compound & symmetry & case & method & remark & result & experiment \\
\hline
Al3V3N8 & P-6 & - & LDA & - & bulk modulus 175 GPa & - \\
ReSTe & P-6m2 & - & PBE+D3(BJ) & - & lattice constant a 3.308 Å; lattice constant c 12.75 Å; density 9.509 g/cm³; mean distance to the nearest neighbour 2.556 Å & - \\
perovskite calcium ruthenium trioxide & - & -1.6% uniaxial strain parallel to [100] & GGA-PBEsol & - & lattice constant a 5.447 Å; lattice constant b 7.620 Å; lattice constant c 5.327 Å; density 5.682 g/cm³; mean distance to the nearest neighbour 2.034 Å; shortest distance from Ca to its first shell of neighbours 2.267 Å & CaRuO3 (Pnma): a = 5.534, b = 7.662, c = 5.356 Å (synchrotron powder X-ray diffraction, on the paper's own axes) \\
Hg$_{2}$SSe & P4/mmm & - & rVV10 & - & density of states within about 0.2 eV of the Fermi level 0.517 states/eV per atom; mean Fermi velocity 5.287 10⁵ m/s; energy relative to the Amm2 structure -81.50 meV/atom & - \\
Sc$_{2}$Ta$_{2}$Al$_{3}$ & P6/mmm & - & PET-MAD-S 1.6 (machine-learned potential) & - & energy of formation -0.36 eV per atom & - \\
WTe2 & - & sheet & GGA-PBE & - & ionization potential 4.59 eV & - \\
SnSi$_{5}$C$_{6}$ & Cm & - & PET-OMAD-S+D3(BJ) (machine-learned potential) & - & energy of formation -0.06 eV per atom & - \\
Yb2Ti2O7 & Fd-3m & - & HSEsol & 4f levels left out & theoretical band gap 4.17 eV & - \\
tungsten triselenide & Pm-3m & - & TPSS & - & bulk modulus 79 GPa & - \\
HfMoC$_{2}$ & P4/mmm & at the lattice parameters of TaMoC$_{2}$ & GGA-PBEsol & - & mean distance to the nearest neighbour 2.195 Å; mean distance from the Hf site to its 6 nearest neighbours 2.195 Å & - \\
TaNi$_{3}$GeSi$_{3}$ & Pm & +0.75% isotropic strain within the (001) plane & GGA-PBE & - & density of states within about 0.2 eV of the Fermi level 0.427 states/eV per atom; energy relative to the unstrained cell 1.098 meV/atom; mean in-plane stress, positive in tension 1.529 GPa & - \\
PdNi$_{2}$ & Immm & under biaxial strain of +2% in the (010) plane, other dimensions fixed & GGA-PBEsol & - & net moment 0.56 μB per atom & - \\
SiGe & Pmma & - & GGA-PBE & - & lattice constant a 3.958 Å; lattice constant b 3.964 Å; lattice constant c 5.594 Å; density 3.811 g/cm³; mean distance to the nearest neighbour 2.405 Å & - \\
FeInO$_{3}$ & R32 & - & GGA-PBEsol & not the ground state & volume 11.4 Å³ per atom & FeInO3 (P63/mmc): volume 11.67 Å³/atom (296 K, diffraction) \\
H4MgCdO4 & - & sheet & HSE06@PBE & - & theoretical smallest direct gap 4.280 eV & - \\
InYAl$_{4}$N$_{6}$ & P3m1 & - & HSE06@PBE & - & theoretical smallest direct gap 2.694 eV & - \\